According to optB88-vdW, tungsten(V) oxide (Cmmm, No. 65) has an average volume per atom of 12.9 Å³ per atom. According to DFT-PBEsol, InGa₄AlN₆ (P3m1, No. 156) has a hole effective mass (harmonic mean over directions) of 0.595 m_0. At the HSE06@PBE level, zinc aluminate spinel shows a calculated lowest direct band-gap energy E_dir of 5.994 eV. According to MS2, α-quartz-type carbon dioxide (remark: doubtful: it includes the strain energy of another functional's geometry) has a structural energy difference relative to the P6422 form of -179.6 meV/atom. According to HSE06@PBE, MgZrF6 (Fm-3m) has a calculated E_g of 9.47 eV. According to PET-OMAD-S (machine-learned potential), NiAs-type molybdenum mononitride (-4.5% [1-100] uniaxial strain, lateral dimensions fixed) has a strain energy of 37.91 meV/atom and an axial stress under uniaxial loading (tensile positive) of -29.64 GPa. According to optB88-vdW, In₂Al₃P₂As₃ (R3m, No. 160) has a hole effective mass (harmonic mean over directions) of 0.199 m_0. At the DFT-PBE level, zinc-blende GaN (F-43m) shows an average electronic part of the relative permittivity of 6.176. Experimentally, GaN (F-43m) has an electronic permittivity of 5.35 (zinc blende, single crystal, 300 K). According to Tersoff (force field), SiGe (P-6m2) (-1.5% biaxial strain in the (10-10) plane) has a strain energy of 5.735 meV/atom and a mean in-plane normal stress in the tension-positive convention of -2.934 GPa. According to HSE06@PBE, BaCaLuAsO₆ (P4₂/mmc, No. 131) has a calculated E_g of 4.87 eV. At the PET-OMAD-S (machine-learned potential) level, NaLiC2 (Imm2) (+2% biaxial strain in the (010) plane) shows a strain energy of 1.725 meV/atom and a mean in-plane normal stress in the tension-positive convention of 0.912 GPa. At the rev-vdW-DF2 level, Ge7SiC8 (P3m1) shows an average DOS within approximately ±0.4 eV of the Fermi level of 0.171 states/eV per atom. According to rev-vdW-DF2, 4H-carborundum (P63mc before relaxation) has an average volume per atom of 10.4 Å³ per atom. Experimentally, SiC (R3m) has a volume of 10.33 Å³/atom (diffraction). According to SevenNet-0 (machine-learned potential), manganese germanium nitride (P3m1, No. 156) (-1% (0001) biaxial strain) (remark: not the ground state) has an average volume per atom of 12.0 Å³ per atom. According to DFT-PBE, AlIn₃O₆ (R3, No. 146) (ε_biax = -2.4% in the (11-20) plane, all other strains zero) has an avg. NN distance r_NN of 1.980 Å, a d_min(O–first shell) of 1.895 Å and a maximum distance from O to its first-shell neighbors of 2.291 Å. According to DFT-PBE, Co₂FeZn (P4/mmm, No. 123) has a total magnetic moment per atom of 1.26 μB per atom. According to DFT-PBE, YZrTe2 (R-3m) (at 6 GPa) has a lattice parameter a of 4.195 Å, a c-axis lattice parameter of 19.99 Å, a density ρ of 7.119 g/cm^3, an avg. NN distance r_NN of 2.919 Å and an average distance from the Te site to its 6 nearest neighbors of 2.940 Å. At the DFT-PBE level, MgMn₆Ge₆ (P6/mmm, No. 191) shows a heat of formation of -0.15 eV/atom. According to DFT-PBE, KGdIr₂Se₆ (P4/mmm, No. 123) has an average DOS within approximately ±0.2 eV of the Fermi level of 0.814 states/eV per atom and a degree of spin polarisation around E_F of -2.42 %. According to DFT (LDA), Cd₂Zn₃Se₄Te (Imm2, No. 44) (remark: doubtful: the gap is so narrow that the bands may be inverted) has an electron effective mass of 0.04 m_0. At the DFT-r2SCAN level, zinc tin nitride (R3m, No. 160) (-1% (0001) biaxial strain) shows a strain energy of 3.026 meV/atom and a mean in-plane normal stress in the tension-positive convention of -3.421 GPa. At the DFT-PBEsol level, AlVGe₂ (R3m, No. 160) shows an average volume per atom of 16.2 Å³ per atom. According to DFT-PBE, TaW₆Mo (P2/m, No. 10) (-2% (001) biaxial strain) has an average DOS within approximately ±0.2 eV of the Fermi level of 0.414 states/eV per atom, a strain energy of 20.14 meV/atom and a mean in-plane normal stress in the tension-positive convention of -10.42 GPa. According to DFT-PBEsol, Nb₂CN (Fd-3m, No. 227) (remark: doubtful: it includes the strain energy of another functional's geometry) has an energy relative to the ordered P4/mmm structure of -26.53 meV/atom.